At the MACE-MPA-0 (machine-learned potential) level, WNb2CN2 (space group Immm) shows a lowest optical phonon at the zone centre (negative if imaginary) of -65.79 cm⁻¹. According to GGA-PBEsol, Sn2PbBaO6 (space group Cm) (remark: doubtful: it relaxed to a cell whose proportions differ from the given one's by over 8%) has a lowest optical phonon at the zone centre (negative if imaginary) of -34.88 cm⁻¹. According to PBE+U, PdCo3Na2O6 (space group C2/m) has a volume of 15 Å³/atom. According to PET-OMAD-S (machine-learned potential), 3C-SiC (space group F-43m) has an energy relative to the P63mc structure of -1.54 meV/atom. According to GGA-PBEsol, BaSrZr2O6 (space group Amm2) has a lowest optical phonon at the zone centre (negative if imaginary) of -33.07 cm⁻¹. At the PBE+D4 level, Al2LuLaO6 (space group I-42m) (-2% biaxial strain in the (001) plane) shows a hole mass (harmonic mean over directions) of 0.928 m_e. According to GGA-PBE, Cu6SeS5 (space group P3m1) (at 1.5 GPa) has a volume of 17 Å³/atom. At the GGA-PBE level, Cd2ZnSeTe2 (space group Imm2) shows a volume of 32 Å³/atom. At the r²SCAN level, SnCdSb2 (space group R3m) (+1.5% uniaxial strain along [1-100]) shows a density of states within about 0.2 eV of the Fermi level of 0.174 states/eV per atom and a mean Fermi velocity of 4.332 10⁵ m/s. At the GGA-PBEsol level, TiGeSiO6 (space group P2) (-2% uniaxial strain along [010]) shows a mean electron effective mass of 2.82 m_e. According to GGA-PBEsol, GaBAsSb (space group R3m) has a formation energy of 0.1 eV/atom. At the HSE06@PBE level, anatase-type ZrO2 (+1.5% biaxial strain in the (001) plane) shows a calculated band gap of 5.7 eV. In experiments on unstrained ZrO2 (P21/c), the band gap is 5.5 eV. According to PET-OMat-S+D3(BJ) (machine-learned potential), ordered In0.25Ga0.75N (space group P-4m2) has a volume of 12 Å³/atom. According to SevenNet-l3i5 (machine-learned potential), Co5Ru (space group P-3m1) (-2.4% biaxial strain in the (0001) plane) has a volume of 11 Å³/atom. According to MACE-MPA-0 (machine-learned potential), MgAgAs-type NiLuSb (+3.6% biaxial strain in the (111) plane) has a volume of 21 Å³/atom. As measured, unstrained NiLuSb (F-43m) has a volume of 20.04 Å³/atom (diffraction). According to GGA-PBEsol, bcc Ta (at 10 GPa) has a density of states within about 0.2 eV of the Fermi level of 1.286 states/eV per atom, a mean Fermi velocity of 6.257 10⁵ m/s, a Drude plasma energy (mean over directions) of 9.261 eV and a resistivity times mean free path, ρλ (mean over directions) of 4.057 10⁻¹⁶ Ω m². Experiment gives Ta (Im-3m) at ambient pressure a plasma energy of 6.2 eV. At the r²SCAN level, SnHgNa2 (space group F-43m) shows a formation energy of -0.3 eV/atom. According to GGA-PBEsol, Pt4ZrCa (space group F-43m) (on the lattice of BaZrPt4) has a mean distance to the nearest neighbour of 2.867 Å and a mean distance from the Ca site to its 16 nearest neighbours of 3.217 Å. According to r²SCAN, NbAlSr2O6 (space group P4/mmm) (+1.5% uniaxial strain along [100], other dimensions held) (remark: doubtful) has a hole mass (harmonic mean over directions) of 1.277 m_e. According to SevenNet-0+D3(BJ) (machine-learned potential), ordered YGa0.5Al0.5O3 (space group R3) has a volume of 11 Å³/atom. At the GGA-PBE level, CdMnTe2 (space group R3m) (on the lattice of MnHgTe2) shows a calculated band gap of 0.2 eV. As measured, unstrained CdMnTe2 (alloy, F-43m) has a band gap of 2.2 eV (293 K, optical absorption edge). At the GGA-PBEsol level, PtNi3GeSi3 (space group Pm) (-1.2% biaxial strain in the (010) plane) shows a calculated band gap of 0.0 eV. According to r²SCAN, AgBr (space group Cmcm) (on the lattice of InBr) has a mean electron effective mass of 0.26 m_e. Experiment gives unstrained AgBr (phase not stated) an electron mass of 0.2897 m_e (polaron mass, at 5 K or lower, cyclotron resonance). According to rev-vdW-DF2, PtTiS4 (space group P2/m) has a volume of 19 Å³/atom.